DFT results

Formula	Space group	Theory	Volume [Å³/atom]	lab value
SnSF$_{2}$	P2$_{1}$/m	r²SCAN+rVV10	17.5	-
FeGaGe$_{2}$	R-3m	r2SCAN	18.8	-
KLaTe$_{2}$	R-3m	SCAN	39.0	volume 38.36 Å³/atom (diffraction)
GdZrO4	P21/c	r2SCAN	12.9	-
NdTiTe$_{3}$	Pnma	r²SCAN+rVV10	28.9	-
MgPdV$_{2}$O$_{6}$	C2/m	r²SCAN+U	13.7	-
RuCu	Pmma	r2SCAN	12.8	-
La$_{2}$SnO$_{5}$	P2$_{1}$/c	r²SCAN+rVV10	13.8	-
LiAlHO	P3	r²SCAN+rVV10	9.1	-
Mn2Ir5AlB2	P4/mbm	r2SCAN	12.7	-
YFeN$_{2}$	Pnma	r2SCAN	12.2	-
Mg$_{3}$MoN$_{4}$	Fmm2	r2SCAN	10.5	-